Simulation summary

V8Ag (space group I4/mmm) by r2SCAN meta-GGA -> atomic volume 13.7 A^3/atom
CaLaY<sub>2</sub>Te<sub>4</sub> (space group P2/m) by DFT (PBEsol) -> bulk elastic modulus 59 GPa
Ge<sub>2</sub>SSe, 2D sheet by DFT-LDA -> CBM depth below vacuum 3.51 eV
MoAlGe (space group I4mm) by PET-OMat-S (machine-learned potential) -> atomic volume 15.3 A^3/atom
Co<sub>3</sub>PtNi<sub>2</sub> (space group I4<sub>1</sub>/amd) by PET-OMat-S (machine-learned potential) (remark: without LO-TO splitting) -> maximum zone-center phonon frequency (no LO-TO splitting) 259 1/cm
Mg3Hg4Se2Te5 (space group R3m) by PET-MAD-S 1.6 (machine-learned potential) -> atomic volume 32.7 A^3/atom
delafossite CuCoO<sub>2</sub> (space group R-3m) by SevenNet-0 (machine-learned potential) -> atomic volume 11.2 A^3/atom; vs measured: volume = 10.05 Å³/atom (diffraction)
SiSn (space group P-3m1), +2% uniaxial strain along [11-20] by PBE0 (remark: doubtful) -> calculated minimum direct band gap 1.310 eV
CuAgNi2Al2 (space group Amm2) by v2-sregTM -> average DOS within approximately ±0.2 eV of the Fermi level 0.455 states/eV per atom
Ce<sub>3</sub>ZnN (space group P4/mmm) by SevenNet-0 (machine-learned potential) (remark: doubtful: it relaxed to a cell whose proportions differ from the given one's by over 8%) -> atomic volume 20.8 A^3/atom
FeNiAs (space group P-62m) by BEEF-vdW (remark: not the ground state) -> total magnetic moment per atom 0.75 μB per atom
CaVS<sub>3</sub> (space group Cmc2<sub>1</sub>) by PBEsol+DMFT -> calculated band gap E<sub>g</sub> 0.00 eV
Ta5CN4 (space group R-3m) by MACE-MPA-0 (machine-learned potential) -> lowest zone-center optical phonon frequency (negative if imaginary) -61.54 1/cm
ZnGa<sub>2</sub>S<sub>4</sub> (space group P-3m1) by rev-vdW-DF2 -> atomic volume 20.6 A^3/atom
Mg<sub>4</sub>Pt<sub>2</sub>PdAu (space group R-3m) by DFT-LDA -> average DOS within approximately ±0.2 eV of the Fermi level 0.325 states/eV per atom
Sc5RhAg4 (space group P4/mmm), on the lattice of Sc5RhZn4 by DFT (PBEsol) -> average DOS within approximately ±0.2 eV of the Fermi level 0.823 states/eV per atom
MgZrPdAg (space group F-43m), lattice fixed to that of MgZrPdZn by WC -> average DOS within approximately ±0.2 eV of the Fermi level 0.742 states/eV per atom, ⟨v<sub>F</sub>⟩ 4.093 10⁵ m/s
Ge4SiC5 (space group Cm) by r2SCAN meta-GGA -> shortest center-to-vertex distance in the Ge coordination polyhedron 1.964 Å, largest Ge–ligand distance in the first coordination shell 2.024 Å
LiAlW<sub>2</sub>O<sub>8</sub> (space group P-3m1) by AM05 -> m<sub>e</sub>* 2.80 m0
GdCdAsO (space group P4/nmm) by HSE06 hybrid DFT -> calculated band gap E<sub>g</sub> 1.67 eV
CaGeCl4 (space group C2/m), on the lattice of CaSnCl4 by DFT-LDA (remark: doubtful) -> m<sub>e</sub>* 0.82 m0
CaGdPTe (space group R3m) by r2SCAN meta-GGA -> calculated band gap E<sub>g</sub> 0.57 eV
CdHgSe2 (space group R3m) by Stillinger-Weber (force field) -> bulk elastic modulus 53 GPa
Co<sub>2</sub>Pt<sub>2</sub>Ni<sub>3</sub> (space group R-3m), -2.4% uniaxial deformation along [1-100] by DFT (PBEsol) -> total magnetic moment per atom 0.85 μB per atom